{"compound": "trigonal BiNb2AsS4", "space_group": "P-3m1", "method": "PBE", "density [g/cm3]": 5.975, "mean nearest-neighbour (NN) spacing [Å]": 2.538, "lattice constant a [Å]": 3.354, "c lattice constant [Å]": 17.06, "average distance from the Bi site to its 2 nearest neighbors [Å]": 2.864}
{"compound": "delafossite AgCrO2", "method": "rSCAN", "maximum site-projected spin moment [Bohr magnetons]": 2.882}
{"compound": "YAl3N4", "space_group": "Pm-3m", "system": "on the lattice of YSc3N4", "method": "PBE", "effective mass of electrons [m0]": 0.06}
{"compound": "trigonal ordered Sc0.5Al0.5N", "space_group": "P3m1", "system": "-3.6% uniaxial strain along [11-20]", "method": "GW (G₀W₀@PBEsol)", "calculated electronic band gap [eV]": 4.3}
{"compound": "orthorhombic Ba2SrTi3O9 (barium strontium titanium oxide)", "space_group": "Cmmm", "system": "-0.5% biaxial strain in the (001) plane", "method": "MACE-MPA-0 (machine-learned potential)", "E(ε) − E(0) [meV atom⁻¹]": 0.653, "⟨σ∥⟩ (tension positive) [GPa]": -1.648}
{"compound": "monoclinic ordered Ge0.5Si2.5N4", "space_group": "Pm", "method": "vdW-DF-cx", "remark": "doubtful: it includes the strain energy of another functional's geometry", "formation energy [eV atom⁻¹]": -1.1}
{"compound": "orthorhombic Y2Fe2AlSb (yttrium iron aluminum antimonide)", "space_group": "Amm2", "method": "PBE", "remark": "doubtful: it includes the strain energy of another functional's geometry", "formation energy [eV atom⁻¹]": -0.3}
{"compound": "Sc2AlN3", "space_group": "Immm", "method": "LDA", "remark": "without LO-TO splitting", "top zone-centre optical mode [cm⁻¹]": 643}
{"compound": "orthorhombic PbTiO3 (lead titanium oxide)", "space_group": "Amm2", "system": "on the lattice of BaTiO3", "method": "RPBE", "directionally averaged hole effective mass (harmonic mean) [m0]": 0.580}
{"compound": "tetragonal ordered Cd0.5Hg0.5Se", "space_group": "P-4m2", "method": "PBEsol", "formation energy [eV atom⁻¹]": -0.4}
{"compound": "hexagonal ordered NbSe0.5S0.5", "space_group": "P-6m2", "method": "PET-MAD-S 1.6 (machine-learned potential)", "lowest ω_opt(Γ) (< 0 if imaginary) [cm⁻¹]": 135.3}
{"compound": "NbSnS4 (niobium tin sulfide)", "system": "two-dimensional structure", "method": "LDA", "N(E) within ~0.2 eV of EF [states/eV per atom]": 0.442}
{"compound": "cubic TaNiSi (tantalum nickel silicide)", "space_group": "F-43m", "method": "PBE", "N(E) within ~0.2 eV of EF [states/eV per atom]": 0.717, "⟨vF⟩ [10⁵ m/s]": 3.870}
{"compound": "monoclinic Cd5HgSTe5", "space_group": "Cm", "method": "Stillinger-Weber (force field)", "arithmetic mean of the Voigt and Reuss shear moduli [GPa]": 20.97, "Hill-averaged Young's modulus [GPa]": 54.47, "Poisson's ratio (Hill)": 0.299, "longitudinal wave velocity of the polycrystalline aggregate [km s⁻¹]": 3.449, "transverse elastic wave velocity in the polycrystal [km s⁻¹]": 1.847, "θD from elastic constants [K]": 192.9}
{"compound": "tetragonal NaInTe2 (sodium indium telluride)", "space_group": "I4/mcm", "system": "at 1 GPa", "method": "PBEsol", "calculated electronic band gap [eV]": 0.5}
{"compound": "tetragonal Th-Al compound Th3Al2", "space_group": "P4/mbm", "system": "+1.5% biaxial strain in the (001) plane", "method": "PET-MAD-S 1.6 (machine-learned potential)", "volume [Å^3/atom]": 28}
{"compound": "PbCd2Te3", "space_group": "P3m1", "system": "on the lattice of HgCd2Te3", "method": "PBEsol", "mean nearest-neighbour (NN) spacing [Å]": 2.779, "average distance from the Pb site to its 4 nearest neighbors [Å]": 3.004}
{"compound": "CuAu-ordered Al0.5Ga0.5N", "space_group": "P-4m2", "method": "r²SCAN", "directionally averaged hole effective mass (harmonic mean) [m0]": 0.547}
{"compound": "trigonal AuSbCl2I2", "space_group": "P3m1", "method": "r2SCAN+rVV10", "calculated electronic band gap [eV]": 0.0}
{"compound": "Sn2GeSi", "space_group": "P3m1", "method": "PBEsol", "lattice constant a [Å]": 4.262, "c lattice constant [Å]": 14.06, "density [g/cm3]": 5.078, "mean nearest-neighbour (NN) spacing [Å]": 2.573}
{"compound": "Y2GeSiO7", "space_group": "Cm", "system": "+0.5% biaxial strain in the (010) plane", "method": "SevenNet-l3i5 (machine-learned potential)", "volume [Å^3/atom]": 14}
{"compound": "tetragonal ordered Ba0.25Sr0.25Ca0.5TiO3", "space_group": "I4/mmm", "method": "PBE0+D3(BJ)-ATM", "calculated smallest valence-to-conduction band gap at the same k-point [eV]": 4.037}
{"compound": "Hf4AgCu", "space_group": "C2/m", "method": "MACE-MPA-0 (machine-learned potential)", "volume [Å^3/atom]": 20}
{"compound": "monoclinic ordered In0.2Ga0.8As0.5Sb0.5", "space_group": "Cm", "system": "-1% biaxial strain in the (001) plane", "method": "PBEsol", "calculated electronic band gap [eV]": 0.0}
{"compound": "Cs2HgSe2", "space_group": "Pbam", "method": "PBE", "directionally averaged hole effective mass (harmonic mean) [m0]": 3.103}
{"compound": "rhombohedral LiBiO3 (lithium bismuth oxide)", "space_group": "R-3c", "system": "on the lattice of LiNbO3", "experiment": "unstrained LiBiO3 (Pccn): optical gap = 1.7 eV (diffuse reflectance)", "method": "r²SCAN", "calculated smallest valence-to-conduction band gap at the same k-point [eV]": 1.706}
{"compound": "monoclinic PtMoSe4 (platinum molybdenum selenide)", "space_group": "P2/m", "method": "rev-vdW-DF2", "formation energy [eV atom⁻¹]": -0.3}
{"compound": "tetragonal ordered CsI0.5Br0.5", "space_group": "P4/mmm", "method": "PBE", "bulk modulus K [GPa]": 11}
{"compound": "tetragonal TlSe", "experiment": "volume = 28.02 Å³/atom (diffraction)", "method": "PET-OMAD-S (machine-learned potential)", "volume [Å^3/atom]": 27}
{"compound": "zincblende AlN", "experiment": "AlN (P63mc): volume = 10.43 Å³/atom (diffraction)", "method": "PBEsol", "volume [Å^3/atom]": 11}
{"compound": "hexagonal Ge2Sb2Te5", "space_group": "P-3m1", "system": "+2% uniaxial strain along [1-100]", "experiment": "unstrained Ge2Sb2Te5 (hexagonal, P-3m1): optical gap = 0.5 eV", "method": "PBE0@PBE", "calculated electronic band gap [eV]": 0.9}
{"compound": "CoAuIn2", "space_group": "Cmmm", "system": "+2% biaxial strain in the (100) plane", "method": "PBE", "lattice constant a [Å]": 5.459, "unit-cell parameter b [Å]": 9.810, "c lattice constant [Å]": 9.462, "density [g/cm3]": 9.548, "mean nearest-neighbour (NN) spacing [Å]": 2.755, "minimum first-shell distance around Au [Å]": 2.729}